{"compound": "KFe2BiAs", "space_group": "I4mm", "system": "+1.5% biaxial strain in the (100) plane", "method": "GGA-PBEsol", "c [Å]": 17.01, "calculated density [g/cm3]": 6.788, "mean nearest-neighbour distance [Å]": 2.609, "shortest center-to-vertex distance in the Fe coordination polyhedron [Å]": 2.365, "longest Fe bond length in the first coordination shell [Å]": 2.689, "relative change in the (100) interplanar spacing [%]": -3.203}
{"compound": "ordered AlP₀.₇₅As₀.₂₅", "space_group": "Pm", "method": "RPBE+D3", "hole eff. mass (directional harmonic avg.) [mₑ]": 0.350}
{"compound": "AgZn", "space_group": "R-3m", "method": "WC", "density of electronic states g(E) within roughly 0.2 eV on either side of the Fermi level [states/eV per atom]": 0.284, "mean Fermi velocity ⟨vF⟩ [10⁵ m/s]": 11.73}
{"compound": "Ga2Se2Te", "space_group": "R-3m", "method": "PET-OMAD-S (machine-learned potential)", "remark": "doubtful: it includes the strain energy of another functional's geometry", "enthalpy of formation [eV/atom]": -0.35}
{"compound": "SnCuO2", "space_group": "P4mm", "method": "r²SCAN+D3(BJ)", "mean Fermi velocity ⟨vF⟩ [10⁵ m/s]": 4.342}
{"compound": "fcc metallic silver", "method": "GGA-PBEsol", "average volume per atom [Å³ per atom]": 16.7, "lab value": "volume = 17.06 Å³/atom (diffraction)"}
{"compound": "In₂GaN₃", "space_group": "I4/mmm", "system": "at the lattice parameters of Sc₂GaN₃", "method": "GGA-PBEsol", "hole eff. mass (directional harmonic avg.) [mₑ]": 0.866, "isotropic shear modulus μ (Hill approximation) [GPa]": 142.8, "isotropic Young's modulus in the Voigt–Reuss–Hill (VRH) scheme [GPa]": 364.6, "elastic stiffness coefficient c11 [GPa]": 468.1, "elastic stiffness coefficient c12 [GPa]": 164.8}
{"compound": "simple cubic elemental antimony", "method": "optB88-vdW", "mean Fermi velocity ⟨vF⟩ [10⁵ m/s]": 15.22}
{"compound": "antifluorite Rb2S", "space_group": "Fm-3m", "system": "at 3 GPa", "method": "GGA-PBE", "a-axis length [Å]": 7.478, "calculated density [g/cm3]": 3.224, "mean nearest-neighbour distance [Å]": 3.238, "shortest center-to-vertex distance in the S coordination polyhedron [Å]": 3.238, "longest S bond length in the first coordination shell [Å]": 3.238, "volumetric change [%]": -13.05, "lab value": "Rb2S (Fm-3m) at ambient pressure: a = 7.65 Å, density = 2.912 g/cm³ (given as specific gravity)"}
{"compound": "PbSi2CGe2", "space_group": "P3m1", "method": "GGA-PBE", "density of electronic states g(E) within roughly 0.2 eV on either side of the Fermi level [states/eV per atom]": 0.283}
{"compound": "cubic perovskite calcium hafnium oxide", "space_group": "Pm3̄m", "system": "external pressure of 12 GPa", "method": "GGA-PBEsol", "average volume per atom [Å³ per atom]": 12.6}
{"compound": "ordered Zr₀.₅Hf₀.₅O₂", "space_group": "P4̄m2", "system": "at the lattice parameters of ZrTiO₄", "method": "PW91", "calculated direct band gap [eV]": 4.478}
{"compound": "AlBN₂", "space_group": "Pmc2₁", "system": "uniaxial strain ∥ [100]: +1%", "method": "GGA-PBEsol", "a-axis length [Å]": 2.845, "b lattice parameter [Å]": 5.007, "c [Å]": 4.549, "calculated density [g/cm3]": 3.373, "mean nearest-neighbour distance [Å]": 1.660, "shortest center-to-vertex distance in the Al coordination polyhedron [Å]": 1.845}
{"compound": "dilithium hexafluorozirconate", "space_group": "P3̄1m", "method": "GW (G0W0@PBEsol)", "calculated bandgap energy [eV]": 11.07}
{"compound": "Mo₅MnRu₁₀B₄", "space_group": "P4/m", "method": "GGA-PBE", "average volume per atom [Å³ per atom]": 12.8}
{"compound": "Ca2TiMnO6", "space_group": "P4/mmm", "method": "r²SCAN", "remark": "not the ground state", "largest local spin magnetic moment μ_spin [μ_B]": 2.731}
{"compound": "Ta₂AuPd", "space_group": "Pmmm", "method": "GGA-PBE", "density of electronic states g(E) within roughly 0.2 eV on either side of the Fermi level [states/eV per atom]": 0.616, "mean Fermi velocity ⟨vF⟩ [10⁵ m/s]": 5.505}
{"compound": "NaSrIn₃P₄", "space_group": "P4̄3m", "method": "GGA-PBE", "remark": "doubtful: the gap is so narrow that the bands may be inverted", "electron band mass [mₑ]": 0.05}
{"compound": "Ta₄WTiC₆", "space_group": "P3m1", "method": "PET-OMAD-S (machine-learned potential)", "isotropic shear modulus μ (Hill approximation) [GPa]": 154.7, "isotropic Young's modulus in the Voigt–Reuss–Hill (VRH) scheme [GPa]": 396.0, "elastic stiffness coefficient c11 [GPa]": 496.0, "elastic stiffness coefficient c12 [GPa]": 177.1, "elastic stiffness coefficient c13 [GPa]": 225.9, "elastic stiffness coefficient c33 [GPa]": 446.3}
{"compound": "hexagonal trilithium phosphide", "space_group": "P6₃/mmc", "system": "under biaxial strain of +1% in the (112̄0) plane, other dimensions fixed", "method": "GW (G0W0@PBE)", "calculated direct band gap [eV]": 2.931}
{"compound": "HfCo₆Ge₃Si₃", "space_group": "P6̄m2", "method": "PET-OMat-S (machine-learned potential)", "average volume per atom [Å³ per atom]": 12.6}
{"compound": "MoGe", "space_group": "P2₁3", "system": "under biaxial strain of +2% in the (001) plane, other dimensions fixed", "method": "GGA-PBE", "density of electronic states g(E) within roughly 0.2 eV on either side of the Fermi level [states/eV per atom]": 0.796, "E_strain [meV per atom]": 16.40, "average in-plane normal stress (+ tensile, − compressive) [GPa]": 8.059}
{"compound": "Ti₃Nb", "space_group": "Amm2", "method": "GGA-PBE", "calculated density [g/cm3]": 5.590, "mean nearest-neighbour distance [Å]": 2.828, "a-axis length [Å]": 9.439, "b lattice parameter [Å]": 2.984, "c [Å]": 4.988, "shortest interatomic distance involving Nb [Å]": 2.815}
{"compound": "FeCoPd", "space_group": "Imm2", "method": "WC", "magnetic moment per atom [μB per atom]": 1.59}